First-principles data

AlNbO3 [P-6m2, hexagonal]; r2SCAN meta-GGA; pressure derivative of the highest zone-centre vibrational frequency 5.07 cm⁻¹ per GPa; Gruneisen parameter of the highest-frequency Gamma-point phonon 1.51; Raman pressure coefficient ∂ω/∂p (highest-frequency Raman line) 5.07 cm⁻¹ per GPa; lowest Grüneisen coefficient of Brillouin-zone-centre vibrations with frequencies exceeding 50 cm⁻¹ 0.67; bulk modulus K under hydrostatic loading 248 GPa; frequency of the highest optical mode at q = 0 neglecting LO–TO splitting 829 cm^-1
delafossite CuCoO2; r2SCAN meta-GGA; pressure derivative of the highest zone-centre vibrational frequency 4.34 cm⁻¹ per GPa; Gruneisen parameter of the highest-frequency Gamma-point phonon 1.18; Raman pressure coefficient ∂ω/∂p (highest-frequency Raman line) 4.15 cm⁻¹ per GPa; lowest Grüneisen coefficient of Brillouin-zone-centre vibrations with frequencies exceeding 50 cm⁻¹ -0.35; bulk modulus K under hydrostatic loading 195 GPa; frequency of the highest optical mode at q = 0 neglecting LO–TO splitting 721 cm^-1
TiPtSi [F-43m, cubic]; r2SCAN meta-GGA; pressure derivative of the highest zone-centre vibrational frequency 3.20 cm⁻¹ per GPa; Gruneisen parameter of the highest-frequency Gamma-point phonon 1.95; Raman pressure coefficient ∂ω/∂p (highest-frequency Raman line) 3.20 cm⁻¹ per GPa; lowest Grüneisen coefficient of Brillouin-zone-centre vibrations with frequencies exceeding 50 cm⁻¹ 1.95; bulk modulus K under hydrostatic loading 180 GPa; frequency of the highest optical mode at q = 0 neglecting LO–TO splitting 294 cm^-1
rutile MgF2 [P42/mnm]; r2SCAN meta-GGA; pressure derivative of the highest zone-centre vibrational frequency 7.23 cm⁻¹ per GPa; Gruneisen parameter of the highest-frequency Gamma-point phonon 1.46; dω/dP of the highest-frequency Raman mode 7.23 cm⁻¹ per GPa; lowest Grüneisen coefficient of Brillouin-zone-centre vibrations with frequencies exceeding 50 cm⁻¹ -5.91; bulk modulus K under hydrostatic loading 105 GPa; frequency of the highest optical mode at q = 0 neglecting LO–TO splitting 517 cm^-1 [observed: highest zone-centre phonon 515 cm⁻¹ (polarized Raman scattering at room temperature)]